With rVV10, we obtain for C₂As₂F₁₂N₂Te₄ [P2₁/c] (at 2 GPa) (remark: doubtful) a hole mass (harmonic mean over directions) of 2.184 m_e.

With r²SCAN0, we obtain for C₁₂H₃₆Cl₁₂O₆S₆Tc₃ [P1̄] a theoretical band gap of 4.4 eV.

Calculations on C22F14 [P21/c] with rVV10 yield a volume of 11 Å³ per atom. Experimentally, it has a volume of 11.07 Å³/atom (173 K, diffraction).

With DFT (LDA), we obtain for MgHfN₂ [P3m1] a formation energy of -1.6 eV per atom.

With DFT-PBEsol, we obtain for Al5Sb3Se3 [Pmm2] a transverse speed of sound in a polycrystal of 2.146 km/s and an elastic Debye temperature of 234.0 K.

Calculations on SnSb2Se2Te2 [Imm2] with PET-MAD-S 1.6 (machine-learned potential) yield a volume of 32 Å³ per atom.

Calculations on CeIrAl₄Ga₂ [P4/mmm] (on the lattice of CeIrAl4Si2) with DFT-HSE06 yield a theoretical band gap of 0.0 eV.

With HISS, we obtain for FePt₂Zn [Pmmm] (spins up-up-down) a density of states within about 0.4 eV of the Fermi level of 0.206 states/eV per atom, a spin polarisation near the Fermi level of -0.83 %, a largest spin moment on one atom of 3.592 μB and an energy relative to the parallel start of 51.77 meV per Fe atom.

Calculations on Cs2ZnS2 [Ibam] with PET-OMAD-S (machine-learned potential) yield a lowest optical phonon at the zone centre (negative if imaginary) of 42.37 cm⁻¹.

Calculations on GeZrO₃ [P4mm] with DFT (LDA) yield a volume of 13 Å³ per atom.

Calculations on MnNi₇ [Cmmm] with optPBE-vdW yield a magnetic moment of 0.9 μB per atom.

With SevenNet-l3i5+D3(BJ) (machine-learned potential), we obtain for Pb₂LaNbO₆ [C2/m] a bulk modulus of 101 GPa.

With DFT-r2SCAN, we obtain for HfNb₃O₈ [R3̄m] a volume of 10 Å³ per atom.

Calculations on TaAu₂ [Immm] with DFT-r2SCAN yield a density of 18.57 g/cm³, a mean distance to the nearest neighbour of 2.804 Å, a lattice constant a of 2.936 Å, a lattice constant b of 4.148 Å, a lattice constant c of 8.444 Å and a mean distance from the Au site to its 12 nearest neighbours of 2.896 Å.

With DFT-PBEsol, we obtain for LaYNi4Ga2 [P-6m2] (+1.2% biaxial strain in the (0001) plane) a density of states within about 0.2 eV of the Fermi level of 0.613 states/eV per atom, an energy relative to the unstrained cell of 3.061 meV/atom and a mean in-plane stress, positive in tension of 2.592 GPa.

With DFT-r2SCAN, we obtain for La₂Ti₂O₅Se₂ [I4/mmm] (on the lattice of La2Hf2O5Se2) a median energy of the optical transitions of 5.106 eV.